Compound & Space group & Case & measured & Theory & Remark & Result \\
\hline
Ni4GeSi3 & R3 & Ag(Ni) defect (next to 1 Ge, 6 Ni and 6 Si), 1/16 substitution & - & LDA & - & density of states within about 0.4 eV of the Fermi level 0.444 states/eV per atom \\
Ta2Nb2AsP3 & C2 & Hf(Nb) defect (site 1 of 2), 25% Hf substitution & - & vdW-DF-cx & doubtful & density of states within about 0.4 eV of the Fermi level 0.319 states/eV per atom \\
TaNbAl6 & C2/m & Fe(Al) defect (next to 8 Al, 2 Nb and 2 Ta), 1/18 substitution & - & GGA-PBEsol & - & density of states within about 0.4 eV of the Fermi level 0.333 states/eV per atom; spin polarisation near the Fermi level -20.42 %; net spin moment of the cell 3.577 μB; largest spin moment on one atom 2.705 μB \\
HfTaRe & Imma & - & - & GGA-PBEsol & - & density of states within about 0.4 eV of the Fermi level 0.490 states/eV per atom \\
Ti3SeS2 & Cm & Sn(Ti) defect (next to 3 S and 3 Se), 1/18 substitution & - & GFN1-xTB (tight binding) & - & density of states within about 0.4 eV of the Fermi level 2.436 states/eV per atom \\
Ta2NbN3 & P-6 & - & - & BLYP & - & density of states within about 0.4 eV of the Fermi level 0.124 states/eV per atom \\
HfZrTi2Si8 & Cm & - & - & GGA-PBE & - & density of states within about 0.4 eV of the Fermi level 0.270 states/eV per atom \\
Si2CGe & R3m & B(C) defect (site 2 of 2), 1/8 substitution & - & GGA-PBEsol & - & density of states within about 0.4 eV of the Fermi level 0.185 states/eV per atom \\
rocksalt hafnium carbide & - & - & - & WC & - & density of states within about 0.4 eV of the Fermi level 0.148 states/eV per atom \\
Si5C & C2/m & - & - & RPBE & - & density of states within about 0.4 eV of the Fermi level 0.093 states/eV per atom \\
TiCrC2 & R-3m & Fe substituting for Cr, 1 in 7 & - & GGA-PBEsol & - & density of states within about 0.4 eV of the Fermi level 0.539 states/eV per atom; spin polarisation near the Fermi level -2.91 %; net spin moment of the cell 2.745 μB; largest spin moment on one atom 1.402 μB \\
diamond-cubic Ge & Fd-3m & - & shear modulus = 55.3 GPa, Young's modulus = 133 GPa (polycrystal, 298 K), C11 = 128.53 GPa (single crystal, 293 K, high purity), C12 = 48.2 GPa (single crystal), C44 = 68 GPa (diamond, 300 K) & GGA-PBEsol & - & density of states within about 0.4 eV of the Fermi level 0.041 states/eV per atom; shear modulus (Hill average) 47.67 GPa; Young's modulus (Hill average) 116.1 GPa; elastic constant C11 115.4 GPa; elastic constant C12 45.05 GPa; elastic constant C44 58.45 GPa \\